Simulation summary

ordered Ta0.5Nb0.5MoS4 (Pm), uniaxially strained by -2.4% along [010] | r2SCAN+D3(BJ) | atomic volume: 18.2 Å³/atom
ScGe2NbO8 (I-4) | HSE03 | calculated band-gap energy: 4.18 eV
SnWSeTe3 (P3m1), keeping the WReSeTe3 lattice | PBE+D3(BJ) | average distance from each atom to its closest neighbor: 2.798 Å | mean Sn-site bond distance (CN = 6): 3.009 Å
Li2TaSbO6 (R-3) | PBE0@PBE | calculated lowest direct band-gap energy E_dir: 6.052 eV
NbFeTlO4 (P4322) | PBE+U | magnetic moment: 0.57 μB per atom
CoNi3B2 (Fmm2) | GGA-PBE | atomic volume: 8.7 Å³/atom
In2Si2O7 (Fd-3m) | r2SCAN meta-GGA | direction-averaged hole mass mh (harmonic mean): 1.631 m₀
Ga3In3As5Sb (Pm), shear strain of +2.25% between the [001] and [010] directions | HSE06 hybrid DFT (remark: doubtful: the gap is so narrow that the bands may be crossed or inverted) | calculated lowest direct band-gap energy E_dir: 0.120 eV
NaSb2 (Fd-3m) | r2SCAN meta-GGA (remark: doubtful) | near-Fermi-level density of states (DOS, window half-width ≈ 0.2 eV): 0.297 states/eV per atom
MoTiCN (P3m1), uniaxially strained by +1% along [0001] | GGA-PBEsol | near-Fermi-level density of states (DOS, window half-width ≈ 0.2 eV): 0.884 states/eV per atom | avg. Fermi velocity vF: 2.604 10⁵ m/s | ΔE vs. the undeformed cell: 1.278 meV/atom | uniaxial stress σ (positive in tension): 4.206 GPa
rutile HfO2, uniaxially strained by +3% along [110] | CHGNet 0.3.0 (machine-learned potential) | atomic volume: 13.0 Å³/atom [experiment: unstrained HfO2 (P21/c): volume 11.53 Å³/atom (diffraction)]
I-AuBr (I41/amd), -1.5% biaxial strain in the (001) plane | optB88-vdW | calculated band-gap energy: 1.73 eV
BaSrZr2O6 (P4/mmm), +1% biaxial strain in the (001) plane | GGA-PBEsol | calculated band-gap energy: 3.11 eV
rock-salt PbTe (Fm-3m) | rev-vdW-DF2 | B0: 41 GPa [experiment: bulk modulus 39.8 GPa]
HfSSe (P3m1), uniaxially strained by -4.5% along [0001] | PBE+D3(BJ) | lowest zone-centre optic mode frequency (negative when imaginary): 115.0 cm^-1
monoclinic TiO (C2/m), -2% biaxial strain in the (001) plane | PET-MAD-S 1.6 (machine-learned potential) | ΔE vs. the undeformed cell: 11.55 meV/atom | average of the two in-plane principal stresses (tension taken as positive): -8.948 GPa
FeLaO3 (Pm-3m) | GGA-PBE | near-Fermi-level density of states (DOS, window half-width ≈ 0.2 eV): 0.488 states/eV per atom | spin polarization around the Fermi energy: -57.89 % | maximum local spin moment: 2.663 μ_B [experiment: FeLaO3 (Pnma): ordered moment 4.6 μB (for Fe)]
cubic TaKO3 | GGA-PBE | calculated band-gap energy: 2.11 eV [experiment: band gap 3.5 eV (powder, diffuse reflectance)]
LaYO3 (P3m1) | DFT-LDA | calculated band-gap energy: 3.95 eV
alpha-quartz GeO2 (P3221), uniaxially strained by +1.5% along [1-100] | SevenNet-0 (machine-learned potential) | ΔE vs. the undeformed cell: 0.468 meV/atom | uniaxial stress σ (positive in tension): 0.695 GPa
ordered ZnS0.8Se0.2 (R3m), uniaxially strained by -1% along [0001] | PET-OMat-S (machine-learned potential) | atomic volume: 20.8 Å³/atom
V2Cd2CaO7 (Cmc21) | PBE+U | magnetic moment: 0.00 μB per atom
ordered In0.5Al1.5O3 (R3) | HSE06@PBE | calculated band-gap energy: 5.42 eV
hexagonal LaCl3 (P63/m), +3.6% biaxial strain in the (0001) plane, other dimensions held | revPBE+D3(BJ) | ΔE vs. the undeformed cell: 13.45 meV/atom | average of the two in-plane principal stresses (tension taken as positive): 2.094 GPa
AlGaNP (R3m), P = 5 GPa | r2SCAN+D4 | atomic volume: 14.4 Å³/atom
Ti3O5 (C2/m), (100) biaxial strain, ε = -1% | r2SCAN meta-GGA | lattice parameter along the a axis: 9.859 Å | unit-cell edge length b: 3.792 Å | unit-cell parameter c: 9.232 Å | density: 4.303 g cm⁻³ | average distance from each atom to its closest neighbor: 1.930 Å | smallest first-neighbour distance of oxygen: 1.866 Å [experiment: Ti3O5 (C2/m): a = 9.75, c = 9.44 Å (on the paper's own axes); unstrained Ti3O5 (C2/m): density 4.24 g/cm³ (298 K)]
Co2MoB4 (Immm), (010) biaxial strain, ε = +3% | GGA-PBE | near-Fermi-level density of states (DOS, window half-width ≈ 0.2 eV): 0.282 states/eV per atom
PtZrSb2Br2 (Pm) | DFT-LDA (remark: doubtful: it includes the strain energy of another functional's geometry) | E_form: -0.63 eV atom⁻¹
Pb2CGe (P-4m2) | PBEsol+SOC | near-Fermi-level density of states (DOS, window half-width ≈ 0.2 eV): 0.204 states/eV per atom
NiCo3RuSi10 (Imm2), (001) biaxial strain, ε = +1% | SevenNet-l3i5 (machine-learned potential) (remark: doubtful: it relaxed to a cell whose proportions differ from the given one's by over 8%) | ΔE vs. the undeformed cell: 0.731 meV/atom | average of the two in-plane principal stresses (tension taken as positive): 0.864 GPa
Li2Br3 (R-3c), P = 4 GPa | GGA-PBEsol | volumetric strain: -11.69 %
YF3 (Pm-3m) | GGA-PBE | atomic volume: 20.8 Å³/atom [experiment: YF3 (Pnma): volume 11.96 Å³/atom (diffraction)]